{"formula": "SiSn", "sg": "P-6m2, No. 187", "case": "biaxially strained by +2% in the (0001) plane", "xc": "HSE06", "computed minimum vertical band gap [eV]": 0.431}
{"formula": "GeSe2 (germanium(IV) selenide)", "sg": "I-42d, No. 122", "case": "biaxially strained by -1.5% in the (110) plane", "xc": "r2SCAN", "unit-cell parameter a [Å]": 5.962, "lattice parameter c [Å]": 9.387, "mass per unit volume [g cm⁻³]": 4.592, "average nearest-neighbour interatomic distance [Å]": 2.367, "shortest Ge nearest-neighbour distance [Å]": 2.367, "maximum first-shell Ge–neighbour separation r_max [Å]": 2.369, "measured": "unstrained GeSe2 (I-42d): a = 5.731, c = 9.691 Å (powder X-ray diffraction); unstrained GeSe2 (amorphous): density 4.16 g/cm³ (293 K)"}